DFT results

At the LAK level, Cl at the O position (ClO) (3-fold site) in LaTi₂BiO₆ [R32] (1-in-18 replacement) (remark: doubtful: it includes the strain energy of another functional's geometry) shows a substitution energy of 3.08 eV. According to PET-OMat-S (machine-learned potential), Ta₂NbSi₆ [C222] has a shear modulus (Hill average) of 129.0 GPa, a Young's modulus (Hill average) of 311.9 GPa, a Poisson's ratio (Hill average) of 0.209, a longitudinal speed of sound in a polycrystal of 6.699 km/s, a transverse speed of sound in a polycrystal of 4.065 km/s and an elastic Debye temperature of 545.6 K. At the PBE level, In₂GaN₃ [Cm] shows a bulk modulus of 135 GPa. According to PBE, TaPbSe₂ [P6̄m2] has a lattice constant a of 3.479 Å and a lattice constant c of 9.499 Å. When it is measured, a = 3.44, c = 9.35 Å (diffraction). According to LDA, Sb at the Se position (SbSe) (next to 3 Mo) in NbMoS₂Se₂ [P3m1] (1-in-8 replacement) (remark: doubtful) has a density of states within about 0.4 eV of the Fermi level of 0.509 states/eV per atom. At the HSE06 level, MnFeS₂O₈ [C2/m] shows a largest spin moment on one atom of 4.625 μB. At the PW91 level, the neutral Si vacancy (VSi) (site 1 of 3) in MoSi₃C₄ [P3m1] (supercell size: 32 atoms) (remark: doubtful: the average over energy may be far from the value at the Fermi level itself, and can even change the other way) shows a density of states within about 0.4 eV of the Fermi level of 0.279 states/eV per atom. According to PBEsol, a (112̄0) slab of MgZnSe₂ [R3m] (slab thickness = 12.2 Å) has a surface energy of 0.43 J/m². According to PBEsol, a (100) slab of TiPdSi₂ [Pmn2₁] (slab thickness = 5.9 Å) has a surface energy of 1.41 J/m². At the PBEsol level, a (112̄0) slab of CdSnP₂ (cadmium tin phosphide) [P3m1] (slab thickness = 4.1 Å) shows a mean distance to the nearest neighbour of 2.439 Å, a distance between the film's outermost nuclei of 2.905 Å and a shortest distance between two atoms of 2.416 Å. According to PBE+rVV10L, Pb at the Ga position (PbGa) (site 3 of 4) in Ga₂AlP₃ [P3m1] (1-in-12 replacement) has a calculated widest gap near the Fermi level of 0.886 eV and a calculated gap between filled and empty levels of 0.000 eV. According to SevenNet-l3i5 (machine-learned potential), K₂NaLiTa₄O₁₂ [Amm2] (remark: doubtful: the cell and its end members may not have kept one structure) has an energy of mixing from KLiTa2O6 and KNaTa2O6 in the Pmm2 structure of 2.428 meV/atom. At the PET-OMAD-S (machine-learned potential) level, a (010) slab of K₄NaCl₅ [Immm] (slab thickness = 12.3 Å) shows a surface energy of 0.12 J/m². According to PBEsol, Hg substituting for Ga (site 3 of 5) in Ga5PAs4 [Cm] (1 in 15) has a substitution energy of 1.48 eV. At the LDA level, a neutral Sc-on-Ru antisite defect (ScRu) in ScRu [R3̄m] (32-atom simulation cell, +2% equibiaxial strain parallel to (111)) shows a density of states within about 0.4 eV of the Fermi level of 0.679 states/eV per atom. At the r2SCAN level, a (010) slab of In₂GaSb₂As [Cm] (slab thickness = 9.0 Å) shows an ionization potential of 4.94 eV. According to HSE06@PBE, NbSeSBr₂ [C2/m] has a calculated smallest direct gap of 1.799 eV. At the rVV10 level, the neutral As vacancy (VAs) (5-fold site) in Zr₂As₃Se [P4mm] (supercell size: 24 atoms) shows a density of states within about 0.4 eV of the Fermi level of 0.338 states/eV per atom. According to PET-MAD-S 1.6 (machine-learned potential), LiBe₂PbGe [P4/nmm] has a shear modulus (Hill average) of 15.32 GPa, a Young's modulus (Hill average) of 42.19 GPa, an elastic constant C11 of 69.23 GPa, an elastic constant C12 of 62.63 GPa, an elastic constant C13 of 31.67 GPa and an elastic constant C33 of 126.2 GPa. According to PBEsol, a (100) slab of ZrTiO₄ (zirconium titanate) [Pmma] (slab thickness = 5.8 Å) has an electron affinity of 4.28 eV. According to PBE, NaBiZrTiO6 [Cm] (remark: doubtful) has a hole mass (harmonic mean over directions) of 1.685 m_e. According to PBEsol, a (100) slab of MgZn₂O₃ [Cmc2₁] (slab thickness = 4.9 Å) has a mean distance to the nearest neighbour of 1.892 Å, a distance between the film's outermost nuclei of 3.218 Å and a shortest distance between two atoms of 1.862 Å. According to r2SCAN, a neutral C interstitial (Cᵢ) in NbS (niobium monosulfide) [P3̄m1] (supercell size: 36 atoms) has a largest shift of a host atom of 0.750 Å. According to PBEsol, PtIn2 [Fm-3m] has a density of states within about 0.2 eV of the Fermi level of 0.379 states/eV per atom and a mean Fermi velocity of 11.38 10⁵ m/s.